We ran N12-SX on ZrPt6Ag (P4/mmm) and found that its density of states within about 0.2 eV of the Fermi level is 0.603 states/eV per atom.
When Ti₂Ta₂AgCu₅ (P4mm) is calculated with WC, the density of states within about 0.2 eV of the Fermi level is 0.718 states/eV per atom, the spin polarisation near the Fermi level is -1.25 % and the largest spin moment on one atom is 0.226 μB.
We ran GGA-PBEsol on HfRh₄Zn₂Si (P4/mmm) and found that its density of states within about 0.2 eV of the Fermi level is 0.215 states/eV per atom, its shear modulus (Hill average) is 86.47 GPa, its Young's modulus (Hill average) is 229.3 GPa, its elastic constant C11 is 331.1 GPa, its elastic constant C12 is 140.1 GPa and its elastic constant C13 is 188.6 GPa.
When S (I4/mmm) is calculated with DFT-LDA, the density of states within about 0.2 eV of the Fermi level is 0.300 states/eV per atom and the mean Fermi velocity is 9.413 10⁵ m/s.
We ran r²SCAN on Co3IrN (Pm-3m) and found that its density of states within about 0.2 eV of the Fermi level is 0.939 states/eV per atom, its spin polarisation near the Fermi level is -78.57 % and its largest spin moment on one atom is 1.791 μB.
We ran r²SCAN on K₃O₄F (I4/mmm) and found that its density of states within about 0.2 eV of the Fermi level is 1.268 states/eV per atom.
We ran OFR2 on stannous selenide (I4/mmm) and found that its density of states within about 0.2 eV of the Fermi level is 0.071 states/eV per atom.
We ran rev-vdW-DF2+SOC on CoNiCl₆ (P3̄1m) (+3% uniaxial strain parallel to [0001]) (remark: doubtful: the average over energy may be far from the value at the Fermi level itself, and can even change the other way) and found that its density of states within about 0.2 eV of the Fermi level is 0.503 states/eV per atom.
When RuNi₅Cu₄ (P4/mmm) is calculated with GGA-PBEsol, the density of states within about 0.2 eV of the Fermi level is 1.363 states/eV per atom.
When elemental iodine (I4/mmm) (at 4 gigapascals) is calculated with DFT-LDA, the density of states within about 0.2 eV of the Fermi level is 0.469 states/eV per atom and the mean Fermi velocity is 12.84 10⁵ m/s.
In the lab, Co0.75Mn0.25 (alloy, Fm-3m) shows an ordered moment of 0.6 μB (for Co, average moment). When MnCo3 (P4/mmm) is calculated with MGGAC, the density of states within about 0.2 eV of the Fermi level is 0.831 states/eV per atom, the spin polarisation near the Fermi level is -24.75 % and the largest spin moment on one atom is 3.245 μB.
When Ta₃Co₄Al (P4/mmm) is calculated with DFT-LDA, the density of states within about 0.2 eV of the Fermi level is 0.681 states/eV per atom.
When In3Te4 (R-3m) (+3% uniaxial strain along [0001]) is calculated with optB86b-vdW, the density of states within about 0.2 eV of the Fermi level is 0.206 states/eV per atom.
We ran r²SCAN on Ti₅Al₂C₃ MAX phase ((112̄0) biaxial strain, ε_∥ = +2%, ε_⊥ = 0) and found that its density of states within about 0.2 eV of the Fermi level is 0.324 states/eV per atom, its energy relative to the unstrained cell is 12.29 meV/atom and its mean in-plane stress, positive in tension is 7.145 GPa.
When MgAu2Ga (P63/mmc) is calculated with HSE, the density of states within about 0.2 eV of the Fermi level is 0.184 states/eV per atom.
We ran LDA (VWN) on CaLaZn (I4mm) (+1.6% uniaxial strain parallel to [100]) and found that its density of states within about 0.2 eV of the Fermi level is 0.907 states/eV per atom and its mean Fermi velocity is 2.626 10⁵ m/s.
When KPbTa₂O₆ (Fm3̄m) (-1% uniaxial strain parallel to [110]) is calculated with WC, the density of states within about 0.2 eV of the Fermi level is 0.243 states/eV per atom.
When FePd4Ni4 (C2/m) (+2% biaxial strain in the (100) plane) is calculated with EV93, the density of states within about 0.2 eV of the Fermi level is 1.133 states/eV per atom, the spin polarisation near the Fermi level is -76.52 % and the largest spin moment on one atom is 3.197 μB.
When Hf₂Nb₃Te₄ (Cm) is calculated with optPBE-vdW, the density of states within about 0.2 eV of the Fermi level is 0.447 states/eV per atom.
We ran LDA (VWN) on Ni₂AgSn (F4̄3m) and found that its density of states within about 0.2 eV of the Fermi level is 0.601 states/eV per atom and its mean Fermi velocity is 5.870 10⁵ m/s.
When In₃AlP₄ (R3̄m) (+1.5% uniaxial strain parallel to [0001]) is calculated with HSE (remark: doubtful), the density of states within about 0.2 eV of the Fermi level is 0.322 states/eV per atom.
When V₄RhPt (F4̄3m) is calculated with LDA (VWN), the density of states within about 0.2 eV of the Fermi level is 0.944 states/eV per atom.
We ran HSE on TaAlN (P4/nmm) and found that its density of states within about 0.2 eV of the Fermi level is 0.278 states/eV per atom.
When Nb₃Al₂ (P4/mbm) (at 10 gigapascals) is calculated with vdW-DF-C09, the density of states within about 0.2 eV of the Fermi level is 0.391 states/eV per atom.